DFT results

- D022 Ni$_{3}$Mo: DFT (r2SCAN) calculated band gap 0.00 eV
- Ra$_{3}$SbO (#221): r2SCAN+rVV10 heat of formation -1.58 eV per atom
- V$_{3}$B$_{4}$ (#71): DFT (r2SCAN) volume per atom 8.4 Å³ per atom; vs lab value: volume = 8.52 Å³/atom (diffraction)
- 1.06 µm GaP region doped to a level of 3 × 10¹⁶ per cm³: VASP (mBJ) (remark: an upper limit) log₁₀ J$_{tun}$ at breakdown -20 A/cm²
- Rh deposited on Rh(100) at 530 K at a rate of 0.05 ML/s: DFT-PBE on-terrace diffusion activation energy E$_{a}$ 0.912 eV, step-descent barrier 1.21 eV
- Ag epilayer grown at 30 monolayers/s on a +2%-strained Ag(100) substrate held at 360 K: PBE barriers and bonds in kinetic Monte Carlo log10 of the island density in cm⁻² 12.86, exposed seed fraction at a nominal coverage of 1 ML 5.95 %
- NbCsB$_{2}$O$_{6}$ (#31), (0 1 0) surface plane: r2SCAN+rVV10 ionisation energy 6.34 eV
- Σ5(210) GB in Ta with two B solutes: our DFT code (PBE) grain boundary formation energy -1.18 J/m², ΔE$_{seg}$ -2.05 eV per solute, embrittling potency of the solute -1.10 eV per solute
- BiCs$_{2}$F$_{5}$ (#63): DFT (r2SCAN) magnetic moment 0.00 μB per atom
- ZnMoO4·H2O (Fddd): DFT (r2SCAN) volume per atom 16.6 Å³ per atom
- InYF$_{6}$ (#11): r2SCAN+rVV10 (remark: or more) highest hole effective mass in any crystal direction 50 m₀
- +0.5%-strained Si with [B] = 4 × 10¹⁴ cm⁻³: VASP (PBEsol) (remark: the next with an even envelope) energy gap to the next level 25.5 meV
- 15 µm of 4H-GaN, doped to 2e15 cm⁻³: DFT-PBEsol formation energy relative to the binaries 3.4 meV/atom
- NdRu2P2 (I4/mmm): DFT (r2SCAN) density ρ 8.17 g/cm^3, formation energy ΔE$_{cp}$ relative to the most competing phases -49 meV/atom, density of states at the Fermi energy 0.45 per eV per atom
- HfO2: monoclinic HfO2 with 2 C and 2 F added, and 2 O removed, structure 2b3cce: our DFT code (PBEsol) E − E$_{start}$ -0.97 eV
- B3 BeSe: r2SCAN+rVV10 magnetic moment 0.00 μB per atom
- CuZr$_{2}$Sb$_{3}$ (#115): r2SCAN+rVV10 density ρ 7.72 g/cm^3, formation energy ΔE$_{cp}$ relative to the most competing phases 70 meV/atom, cohesive energy E$_{c}$ 4.63 eV per atom, density of states at the Fermi energy 0.46 per eV per atom
- Heusler InPd$_{2}$Tm, (1 1 0) surface plane: DFT (r2SCAN) work function Φ 3.82 eV
- Al$_{2}$PdLa (#63): DFT (r2SCAN) density ρ 5.78 g/cm^3, formation energy ΔE$_{cp}$ relative to the most competing phases 5 meV/atom, cohesive energy E$_{c}$ 4.58 eV per atom, density of states at the Fermi energy 0.47 per eV per atom
- CuNaSe (#129): DFT (r2SCAN) volume per atom 18.7 Å³ per atom; vs lab value: volume = 19.11 Å³/atom (diffraction)
- PdSr$_{2}$KH$_{5}$ (#140): DFT (r2SCAN) volume per atom 16.1 Å³ per atom
- kyanite (Al$_{2}$SiO$_{5}$) (#2): DFT (r2SCAN) optical dielectric constant calculated with r2SCAN 2.92
- simulated (HF)$_{3}$(H$_{2}$S)(NH$_{2}$F): counterpoise-corrected MP2/CBS with CCSD(T) correction for pairs relative many-body contribution to the interaction energy 35.6 %
- SiO2: α-quartz with 2 O and 2 H added, structure f2a9c1: our DFT code (PBEsol) E − E$_{start}$ 0.26 eV